Simulation summary

Ti2SiMoC4 (P3m1); PBEsol; electronic density of states near the Fermi level (within about 0.4 eV) 0.389 states/eV per atom
ordered GaSe$_{0.75}$S$_{0.25}$ (P6$_{3}$mc, #186), +2.4% uniaxial strain along [1-100]; r2SCAN+D3(BJ); unit-cell edge length a 3.774 angstrom; c 31.63 angstrom; density 4.733 g/cc; mean nearest-neighbour distance 2.423 angstrom; distance from selenium to the closest atom in its first coordination shell 2.448 angstrom; longest Se–X distance (X = first-shell neighbor) 2.466 angstrom
V2S5 (P21/m); PBEsol+DMFT; largest persistent d-electron local moment in the paramagnet 0.058 μ_B; highest instantaneous on-site magnetic moment of the d electrons 1.744 μ_B; mass enhancement m*/m 1.183
Zn2Si2AsP2Sb (P1); PET-MAD-S 1.6 (machine-learned potential); Hill shear modulus 44.74 GPa; Young's modulus (Voigt–Reuss–Hill average) 110.9 GPa; Poisson's ratio (Voigt–Reuss–Hill average) 0.239; v$_{L}$ (polycrystal) 5.504 km s⁻¹; polycrystalline shear wave velocity 3.223 km s⁻¹; elastic Debye temperature θ$_{D}$ 382.8 K
In$_{4}$NP$_{2}$Sb (P3m1, #156), P3m1 order with 40% unlike pairs; r2SCAN; theoretical energy gap 0.00 eV
Sn$_{2}$PdCo (P-3m1, #164); LDA (remark: doubtful: it includes the strain energy of another functional's geometry); heat of formation -0.31 eV per atom
SnInSbTe4, sheet; vdW-DF-cx; theoretical energy gap 0.33 eV
ullmannite-type BiIrS, -2.4% uniaxial strain along [001]; PBEsol; V/N 19.0 Å³/atom
Bi6O8S (R-3); GW (G₀W₀@HSE06); theoretical energy gap 3.12 eV
Pb (I4/mmm, #139); rVV10; theoretical energy gap 0.00 eV [experiment: Pb (phase not stated): band gap = 0 eV (a metal, no gap)]
Ga$_{6}$InN$_{7}$ (R3, #146); PBEsol; effective mass of electrons 0.13 mₑ
Li$_{2}$Ba$_{2}$AsBi (Amm2, #38); PET-OMAD-S (machine-learned potential); Hill shear modulus 23.06 GPa; Young's modulus (Voigt–Reuss–Hill average) 55.57 GPa; maximum zone-centre vibrational frequency of the computational cell 371.4 1/cm; relative energy E$_{rel}$ (reference: P-6m2 ordering) -1.229 meV atom⁻¹; Poisson's ratio (Voigt–Reuss–Hill average) 0.205; v$_{L}$ (polycrystal) 3.393 km s⁻¹
alpha-BeI2 (Ibam); HSE06@PBE; theoretical energy gap 4.81 eV
Cr$_{2}$CuIO$_{6}$ (R3, #146); HISS; maximum local spin moment 2.604 μ_B
NbS$_{2}$ (R-3m, #166); SCAN+rVV10; electronic density of states near the Fermi level (within about 0.2 eV) 0.609 states/eV per atom; ⟨v$_{F}$⟩ 4.416 10⁵ m/s
Ga$_{4}$InCu$_{2}$ (C2/m, #12); r2SCAN; V/N 17.2 Å³/atom
Ni$_{2}$FePt$_{2}$Si$_{2}$ (C2/m, #12), spins up-up-down; PBEsol; maximum local spin moment 1.829 μ_B; electronic density of states near the Fermi level (within about 0.4 eV) 0.789 states/eV per atom; spin polarization near E$_{F}$ -11.04 %
NiAs-type NbS, started as NiAs type; r2SCAN; elastic Debye temperature θ$_{D}$ 528.1 K
TaTiN (P4/nmm); HSE06; theoretical energy gap 0.00 eV
Ga$_{5}$InAg (P4/mmm, #123), +1.2% biaxial strain in the (110) plane; HSEsol+SOC; V/N 19.6 Å³/atom
AlCoU (P-62m, #189), +0.75% biaxial strain in the (0001) plane; r2SCAN (remark: doubtful: a reported test of magnetic order or of stability may not show what is said of it); maximum local spin moment 1.837 μ_B
C$_{4}$H$_{6}$N$_{4}$O$_{3}$S$_{2}$ (P-1, #2), at 1 GPa; HSE06+D3; V/N 10.1 Å³/atom [experiment: C4H6N4O3S2 (P-1) at ambient pressure: volume = 10.81 Å³/atom (100 K, diffraction)]
ordered CdHf$_{0.5}$Zr$_{0.5}$N$_{2}$ (P2/m, #10); rev-vdW-DF2; V/N 12.9 Å³/atom
C$_{6}$H$_{10}$S$_{6}$ (C2, #5), at 6 GPa; GW (G₀W₀@HSE06); theoretical energy gap 3.39 eV
MnAu$_{4}$Te$_{4}$ (I-42m, #121); PBEsol; electronic density of states near the Fermi level (within about 0.2 eV) 0.413 states/eV per atom; spin polarization near E$_{F}$ 30.25 %; maximum local spin moment 4.019 μ_B
Bi$_{2}$ZrNb$_{3}$P$_{2}$ (P3m1, #156); r2SCAN; density 8.717 g/cc; mean nearest-neighbour distance 2.611 angstrom; unit-cell edge length a 3.769 angstrom; c 13.16 angstrom; ⟨d⟩ from the Nb site to its 3 NNs 2.471 angstrom
Sn3Si5C8 (P3m1), on the lattice of Ge3Si5C8; HSE06; electronic density of states near the Fermi level (within about 0.4 eV) 0.159 states/eV per atom
Cd$_{3}$STe$_{2}$ (Imm2, #44), -2% biaxial strain in the (001) plane; Stillinger-Weber (force field); V/N 30.0 Å³/atom
C$_{5}$FeO$_{5}$ (C2/c, #15), +2% biaxial strain in the (001) plane; HISS; effective mass of electrons 3.37 mₑ
NiCr$_{3}$N (P-4m2, #115); r2SCAN; C33 483.2 GPa; C44 36.32 GPa; maximum zone-centre vibrational frequency of the computational cell 759.7 1/cm; Poisson's ratio (Voigt–Reuss–Hill average) 0.365; v$_{L}$ (polycrystal) 7.325 km s⁻¹; polycrystalline shear wave velocity 3.375 km s⁻¹
TlCs$_{2}$As (Amm2, #38); r2SCAN; unit-cell edge length a 4.464 angstrom; unit-cell edge length b 5.709 angstrom; c 13.97 angstrom; density 5.085 g/cc; mean nearest-neighbour distance 3.319 angstrom
Bi$_{3}$LiO$_{8}$ (C2/m, #12); AM05; electronic density of states near the Fermi level (within about 0.4 eV) 0.133 states/eV per atom